DFT results

We ran hybrid DFT (HSE06) on PbSiC (Imm2) and found that its calculated VBM–CBM gap is 0.00 eV. When As2MgO6 (P-31m) is calculated with TPSS, the E_f is -1.64 eV per atom. We ran DFT (r2SCAN) on B2BaO6Y (R-3) and found that its E_f is -2.93 eV per atom. We ran SevenNet-l3i5 (machine-learned potential) on BrIK4O (I4mm) and found that its min. optical phonon freq. at Γ (imag. as negative) is 39.34 1/cm. When BaSrGe4As4 (P2/m) is calculated with optB88-vdW, the E_f is -0.47 eV per atom. We ran DFT (LDA) on MoF3 (R-3c) (remark: not the ground state; doubtful: it relaxed to a cell whose proportions differ from the given one's by over 8%) and found that its average volume per atom is 12.6 Å3/atom. As measured, it has a volume of 14.10 Å³/atom (diffraction). We ran DFT-PBEsol on O6SeTe (R-3) (+1.2% uniaxial strain along [0001]) and found that its strain energy is 1.064 meV atom⁻¹ and its uniaxial normal stress (compression negative) is 2.708 GPa. We ran hybrid DFT (HSE06) on Al2Ga2N5Y (R3m) and found that its calculated minimum direct band gap is 3.145 eV. When ordered GeS0.8Te0.2 (R-3m) is calculated with r2SCAN+rVV10, the E_f is -0.17 eV per atom. We ran RPA@r2SCAN on CsLiO4Se (F-43m) and found that its E_f is -1.63 eV per atom. When CuMn3Ni4 (Fmm2) is calculated with PET-OMat-S (machine-learned potential), the average volume per atom is 11.8 Å3/atom. We ran DFT (r2SCAN) on O7Si2SrZr (C2) and found that its unit cell dimension a is 7.035 angstrom, its length of lattice vector b is 8.759 angstrom, its cell length c is 4.684 angstrom, its density is 4.056 g/cm3, its mean nearest-neighbour distance is 1.734 angstrom and its conventional-cell β is 100.1 degrees. We ran DFT (r2SCAN) on Ir2Y2Zn (Immm) and found that its average volume per atom is 19.9 Å3/atom. We ran DFT (LDA) on Na2PS4Tl (I-42m) and found that its average volume per atom is 23.1 Å3/atom. When Sc2SiTe (R3m) is calculated with PET-MAD-S 1.6 (machine-learned potential), the Voigt–Reuss–Hill shear modulus is 37.71 GPa, the Hill-averaged Young's modulus is 94.01 GPa, the elastic tensor component C11 is 99.53 GPa, the elastic tensor component C12 is 31.23 GPa, the elastic tensor component C13 is 46.06 GPa and the elastic tensor component C33 is 115.8 GPa. When Cr3Si-type PtTi3 (at 3 GPa) is calculated with DFT (r2SCAN), the average volume per atom is 15.6 Å3/atom. Measurements on PtTi3 (Pm-3n) at ambient pressure find a volume of 15.91 Å³/atom (diffraction). When ordered ZnS0.2Te0.8 (R3m) is calculated with MS1, the calculated minimum direct band gap is 0.813 eV. We ran hybrid DFT (HSE06) on AuCuGa2Te3Se (Cm) and found that its average volume per atom is 27.3 Å3/atom. When Ir3Si2 (P-3m1) is calculated with MS-PBEl, the average volume per atom is 14.0 Å3/atom. We ran PET-OMAD-S (machine-learned potential) on K2MgPbTe4 (I-42m) and found that its average volume per atom is 33.3 Å3/atom. When Cu5PdSn2 (I4/mmm) is calculated with mBEEF (remark: doubtful: it includes the strain energy of another functional's geometry), the energy relative to the composition-weighted average of Pd3Sn and Cu3Sn in their Pm-3m forms is -21.31 meV atom⁻¹. We ran DFT-PBEsol on Bi2ClInSe4 (C2/m) and found that its average distance d_avg from Se to the 3 nearest atoms is 2.784 angstrom. We ran PET-MAD-S 1.6 (machine-learned potential) on ordered TiSi0.75Ge0.25 (Cmmm) and found that its average volume per atom is 14.8 Å3/atom. We ran PET-OMat-S (machine-learned potential) on HfIr2La (P4/mmm) and found that its average volume per atom is 20.1 Å3/atom. When LaPdSi (I41md) is calculated with DFT (r2SCAN) (remark: without LO-TO splitting), the ω_max(Γ) is 306 1/cm. When GaIrV6 (Pm-3) is calculated with PET-OMat-S (machine-learned potential), the E_f is -0.35 eV per atom. We ran OFR2 on ordered Sc0.5Al0.5N (P3m1) (-0.75% uniaxial strain along [11-20]) and found that its calculated minimum direct band gap is 3.311 eV. We ran PBEsol+DMFT on NTi2Zn (P63/mmc) (+1% biaxial strain in the (0001) plane) and found that its maximum PM-phase persistent d-shell moment is 0.087 μB, its maximum instantaneous local moment of a d shell is 1.576 μB and its mass enhancement m*/m is 1.176. When GeSi11 (P-4m2) is calculated with PET-OMat-S (machine-learned potential), the elastic tensor component C44 is 70.56 GPa, the νH is 0.217, the calculated Vickers hardness (empirical relation) is 8.921 GPa, the longitudinal sound speed in the polycrystalline material is 7.995 km/s, the isotropic aggregate VS is 4.807 km/s and the Debye temperature from elastic constants is 577.0 K. We ran DFT (r2SCAN) on Hg4MgSe4Te2Zn (Cm) (at 4 GPa) (remark: without LO-TO splitting) and found that its ω_max(Γ) is 305 1/cm. When HScSe (P-6m2) is calculated with hybrid DFT (HSE06), the E_f is -1.42 eV per atom. We ran DFT (r2SCAN) on Ag5Ba (P6/mmm) and found that its electron-phonon resistivity at 300 K is 21.8 uOhm cm.